Computed values

* ScY5Sb6 (space group #12), (001)-plane biaxial strain: +0.75%: DFT (r2SCAN) density of states within about 0.4 eV of the Fermi level 0.128 states/eV per atom, energy relative to the unstrained cell 1.036 meV/atom, mean in-plane stress, positive in tension 0.769 GPa
* SnLi3Sr4 (space group #25): PET-OMat-S (machine-learned potential) shear modulus (Hill average) 8.16 GPa, Young's modulus (Hill average) 20.96 GPa, Poisson's ratio (Hill average) 0.284, longitudinal speed of sound in a polycrystal 3.146 km/s, transverse speed of sound in a polycrystal 1.726 km/s, elastic Debye temperature 171.7 K
* RuFe2ZnC (space group P4/mmm): BLYP net magnetic moment 0.81 μB/atom
* 2H-gallium phosphide: hybrid DFT (HSE06) computed band gap 2.17 eV; vs observed: GaP (wurtzite, P63mc): band gap = 2.13 eV (nanostructure, 4 K)
* D019 Fe3Ge, +1.2% strain applied along the [0001] axis: DFT (LDA) net magnetic moment 1.47 μB/atom; vs observed: unstrained Fe3Ge (Ni3Sn type, P63/mmc): saturation moment per atom = 1.43 μB
* NiPdAuZn3 (space group I4/mmm), +1.5% biaxial strain in the (110) plane: DFT-PBEsol volume 13.7 Å³/atom
* SnIBr2 (space group #12), (001)-plane biaxial strain: -3%: HSE06+D3 computed smallest direct gap 3.120 eV
* Ag3Zn (space group Pm-3m): hybrid DFT (HSE06) computed band gap 0.00 eV
* Pt3TeS3Se2 (space group #156), (0001)-plane biaxial strain: -1%: DFT (LDA) computed band gap 0.00 eV
* Cu4Ni2PtCo (space group #107): HISS net magnetic moment 0.53 μB/atom
* PdRbCsSi2 (space group #156): DFT (r2SCAN) volume 43.1 Å³/atom
* Sn6Se5 (space group #12): hybrid DFT (HSE06) computed band gap 0.00 eV